First-principles data

ordered FrNaTe0.5Se0.5 (space group Imma, No. 74) by PET-MAD-S 1.6 (machine-learned potential) -> cell volume per atom 38.1 Å^3/atom
RbTlIn2Cl4 (space group P2/m, No. 10) by OFR2 -> E_form -1.19 eV atom⁻¹
L10 IrMn (space group P4/mmm, No. 123), +1.5% [001] uniaxial strain by DFT (r2SCAN) -> cell volume per atom 13.7 Å^3/atom; vs experimental value: unstrained IrMn (P4/mmm): volume 13.53 Å³/atom (diffraction)
Ba3BN3 (space group P4/mmm, No. 123) by hybrid DFT (HSE06) (remark: doubtful) -> hole effective mass (harmonic mean over directions) 0.554 m_e
InGa3VSb5 (space group R3m, No. 160) by PET-OMat-S (machine-learned potential) -> E_form 0.03 eV atom⁻¹
V3B4 (space group Immm), -1% uniaxial strain along [100] by DFT (r2SCAN) (remark: without LO-TO splitting) -> highest optical phonon frequency at Γ 914 cm⁻¹
CuHg2AlTe4 (space group I-4, No. 82) by hybrid DFT (HSE06) -> electron band mass 0.07 m_e
K2CdSiS4 (space group I-42m, No. 121) by DFT (r2SCAN) -> E_form -1.17 eV atom⁻¹